Calculated properties

PET-OMat-S (machine-learned potential) run on GaN, +1.2% [1-100] uniaxial strain finished: volume = 11.8 Å³/atom; vs observed: unstrained GaN (P63mc): volume = 11.52 Å³/atom (diffraction)